Simulation summary

| Formula | Space group | Case | Functional | Remark | Theoretical band gap [eV] | experiment |
|---|---|---|---|---|---|---|
| AgCuHgSnTe₄ | #82 | [100] axis strained by +3%, remaining dimensions unchanged | PBEsol0 | doubtful: the run may have ended in a false, metastable or unconverged electronic or spin state | 0.26 | - |
| LiAgAlInS₄ | #82 | - | DD-r²SCANH | - | 3.66 | - |
| C6H3I2NSe3 | P-1 | +1.5% uniaxial strain along [010] | HSE06+D3 | - | 0.99 | - |
| Au4Ag2Bi3 | C2/m | on the lattice of Au4Ag2In3 | HSE06 hybrid DFT | - | 0.00 | - |
| FePt₄Zn | #123 | -4.5% equibiaxial strain in (001) | PBEsol+SOC | - | 0.00 | - |
| HgCd₃S₄ | #160 | - | GAM | - | 0.76 | - |
| V₆Pb₂O | #164 | keeping the Ti₆Pb₂O lattice | PBEsol+DMFT | - | 0.00 | - |
| Au₂HgSiSeTe₃ | #1 | - | HSE06 hybrid DFT | - | 0.62 | - |
| HfRh5 | Cmmm | -1.5% biaxial strain in the (100) plane | DFT (PBEsol) | - | 0.00 | - |
| Al₅P₄Sb | #160 | uniaxial [0001] strain of -0.75% | HSE03 | - | 0.43 | - |
| C₁₆H₆Cl₂N₄ | #14 | at 6 gigapascals | DSH | - | 2.52 | - |
| Mg₅BeNiS₈ | #71 | - | GW (G₀W₀@HSE06) | - | 1.90 | - |
| In₃GaSe₄ | #160 | -1% equibiaxial strain in (0001) | evGW0@PBEsol | - | 1.51 | - |
| Fe₃CoPt₂ | #10 | - | DFT-LDA | - | 0.00 | - |
| B₆NP₅ | #25 | - | DFT-LDA | - | 0.88 | - |
| SrMoS3 | Pm-3m | - | HSE06 hybrid DFT | - | 0.00 | - |
| BePb3Te3S | R3m | - | r2SCAN meta-GGA | - | 0.84 | - |
| NiZnC₄N₄ | #132 | - | ωB97X | - | 10.44 | - |
| Na₃CrH₆ | #12 | -1.5% equibiaxial strain in (001) | r2SCAN meta-GGA | - | 2.93 | - |
| Pd₃In₂Sn₃ | #166 | at 20 gigapascals | r2SCAN meta-GGA | - | 0.00 | - |
| BiNi₂GaO₆ | #146 | -1.2% equibiaxial strain in (112̄0) | HSEsol | - | 1.08 | - |
| Sr₂Y₂O₅ | #123 | - | DD-RSH-CAM | - | 4.66 | - |
| InGa₇Te₃Se₅ | #156 | -3% equibiaxial strain in (0001) | HSE06+D3 | - | 0.70 | - |
| C₁₆H₈Br₈GaS₄Se₈ | #15 | uniaxial [001] strain of -0.5% | r²SCAN+D3(BJ) | - | 0.00 | - |
| CO₂ | #136 | - | rev-vdW-DF2 | - | 6.37 | - |
| Ba2Sr2Se3Te | Pmmm | +1% biaxial strain in the (001) plane | r2SCAN meta-GGA | - | 2.27 | - |
| alpha-nitrogen (N) | - | uniaxial [110] strain of -3.6% | rev-vdW-DF2 | - | 7.00 | N2 (Pa-3): optical gap 8.5 eV (film, 6 K, VUV absorption) |
| TiMo₃ | #225 | - | HSE06 hybrid DFT | - | 0.00 | - |
| YPd5Al4 | P4/mmm | +1.5% uniaxial strain along [100] | HISS | - | 0.00 | - |
| WCr₂PtC | #123 | -0.5% equibiaxial strain in (001) | HSE06 hybrid DFT | - | 0.00 | - |
| AsN₂F₅ | #71 | - | evGW@r²SCAN | - | 11.47 | - |
| YCuZnGa₂ | #107 | - | DFT (PBEsol) | - | 0.00 | - |